r²SCAN+D3(BJ)-ATM run on La2 Na2 S1 Se3 (Cm) (remark: doubtful: it includes the strain energy of another functional's geometry) finished: enthalpy of formation = -2.07 eV/atom
hybrid DFT (HSE06) run on Ni1 Pd4 (I4/mmm) finished: net magnetization = 0.50 μ_B/atom
SevenNet-l3i5 (machine-learned potential) run on HfAu2In (Fm-3m) finished: volume = 19.6 Å³/atom; vs experimental value: volume = 17.28 Å³/atom (diffraction)
DFT (r2SCAN) run on Ge1 Hg2 Te4 (I4̄2m) finished: mh* (harmonic average over directions) = 0.177 m_0; vs experimental value: Ge1 Hg2 Te4 (I-4): hole mass = 0.21 m_e (polycrystal, 323 K, density-of-states mass from Seebeck and Hall data)
r²SCANh run on Al1 Cu1 Hg2 Se4 (I4̄2m) finished: calculated minimum direct energy gap = 0.824 eV
DFT (PBEsol) run on Cu3 Hg2 Zn1 (P3̄m1) finished: volume = 14.7 Å³/atom
r²SCAN+D3(BJ)-ATM run on Ba1 C2 (C2/m) finished: volume = 23.2 Å³/atom
MS-PBEl run on SrCaPd2Zn (Imm2) finished: density of states within about 0.2 eV of the Fermi energy = 0.407 states/eV per atom